First-principles data

(100) tetragonal PtCu2 surface (I4/mmm, No. 139), d_slab = 5.5 Å; MEAM (force field); surface energy per unit area: 1.74 J/m²
trigonal WMo3Se2Te6 (P3m1, No. 156), bromine-on-selenium substitution (Br_Se) (next to 3 W), 1/6 substitution; rev-vdW-DF2; unit-cell edge length a: 3.475 angstrom; lattice parameter c: 27.62 angstrom; mean dopant–neighbour distance over the 3 closest atoms: 2.698 angstrom; lattice volume change on a per-atom basis: -0.133 %
trigonal platinum(IV) sulfide (P-3m1, No. 164), atomically thin sheet, layer count 2; r²SCAN+rVV10; cleaving energy: 0.37 J/m²
(111) body-centered cubic tantalum metal surface, d_slab = 7.6 Å; PBEsol; density of states N(E) averaged over approximately E_F ± 0.2 eV: 1.175 states/eV per atom
rhombohedral GeSb2Se4 (R-3m, No. 166), neutral germanium vacancy (V_Ge), 28-atom supercell, elemental reference states; BLYP (remark: doubtful: it includes the strain energy of another functional's geometry); energy of formation: 0.25 eV
strontium hydride, (001)-oriented slab, approximately 14 Å thick, with F on the outermost H sites; PBE; conduction band minimum below the vacuum level: 1.17 eV
tetragonal ordered CsI0.5Br0.5 (I4/mmm, No. 139), tellurium-on-bromine substitution (Te_Br), -0.8% biaxial strain in the (001) plane, 1/8 doping; r²SCAN+rVV10; net spin magnetisation per cell: 1 μB; largest single-site spin moment (m_max): 0.427 μB
(100) monoclinic Hf3NbN4 surface (C2/m, No. 12), d_slab = 15.5 Å; rVV10 (remark: doubtful: it includes the strain energy of another functional's geometry); surface energy per unit area: 2.80 J/m²
hexagonal WMoS2Se2 (P-6m2, No. 187), neutral molybdenum vacancy (V_Mo), periodic cell with 24 atoms; vdW-DF-cx (remark: doubtful: the moment doesn't fit the electron count, so bands are partly filled on this k-mesh); net spin magnetisation per cell: 1.638 μB; largest single-site spin moment (m_max): 0.237 μB
(11-20) wurtzite magnesia surface, d_slab = 13.2 Å; PET-OMat-S (machine-learned potential); surface energy per unit area: 1.35 J/m² [measured: MgO (Fm-3m): mean surface energy 1 J/m² (298 K)]
α-stannous oxide (P4/nmm, No. 129), atomically thin sheet, layer count 4; LDA (remark: doubtful: the gap is so narrow that the bands may be crossed or inverted); theoretical E_g^dir: 1.623 eV [measured: bulk SnO (P4/nmm): smallest direct gap 2.27 eV]
cubic ordered NaBr0.25Cl0.75 (Pm-3m, No. 221); PBE; G_H: 13.52 GPa; Young's modulus (Voigt–Reuss–Hill average): 33.87 GPa; ω_max(Γ) of the simulation cell: 181.4 cm-1; energy of mixing ΔE_mix (reference states: NaCl and NaBr, both in space group Fm-3m): 9.179 meV atom⁻¹; Voigt-Reuss-Hill Poisson ratio ν_VRH: 0.252; polycrystalline longitudinal elastic wave velocity v_l: 4.128 km/s
monoclinic Sn2GeSiO8 (C2, No. 5); PBE0@PBE; theoretical band gap E_g: 5.13 eV
TiNi6Al (P4/mmm); PBE (remark: doubtful); density of states N(E) averaged over approximately E_F ± 0.4 eV: 0.584 states/eV per atom
orthorhombic ordered W0.5Mo0.5Te2 (Pmmn, No. 59), atomically thin sheet, layer count 4; PBE; IP: 4.02 eV
rhombohedral perovskite lanthanum aluminum oxide; PBEsol; theoretical E_g^dir: 3.967 eV [measured: band gap 5.6 eV (single crystal, optical measurement)]
2H-silicon carbide; PBEsol; formation energy: -0.27 eV/atom [measured: SiC (cubic, beta, F-43m): formation enthalpy -0.338 eV/atom (298.15 K)]
trigonal ordered GaP0.5As0.5 (P3m1, No. 156), tin-on-gallium substitution (Sn_Ga) (site 4 of 6), 1/18 substitution; r²SCAN; unit-cell edge length a: 3.967 angstrom; lattice parameter c: 19.29 angstrom; mean dopant–neighbour distance over the 4 closest atoms: 2.545 angstrom; lattice volume change on a per-atom basis: 2.072 %
(010) orthorhombic TiMo4 surface (Fmmm, No. 69), d_slab = 6.8 Å; PBE; work function φ: 4.69 eV
trigonal PtSSe (P-3m1, No. 164), vanadium-on-platinum substitution, 1/8 substitution; LDA (remark: doubtful: it includes the strain energy of another functional's geometry); substitution energy: -0.36 eV
trigonal ordered LiSe0.75S0.25 (P3m1, No. 156); r²SCAN; hole effective mass (harmonic mean over directions): 0.774 m_0; energy of mixing ΔE_mix (reference states: LiS and LiSe, both in space group P63/mmc): 9.232 meV atom⁻¹
(010) monoclinic La2YScO6 surface (Cm, No. 8), d_slab = 5.6 Å; HSE06; theoretical E_g^dir: 3.549 eV
orthorhombic CoNiSi4 (Imma, No. 74), neutral silicon vacancy (V_Si) (next to 1 Co and 3 Ni), 24-atom supercell, elemental reference states; r²SCAN (remark: doubtful: it includes the strain energy of another functional's geometry); energy of formation: 2.24 eV
HfZrTi2O8 (P422); PBEsol (remark: doubtful); hole effective mass (harmonic mean over directions): 2.590 m_0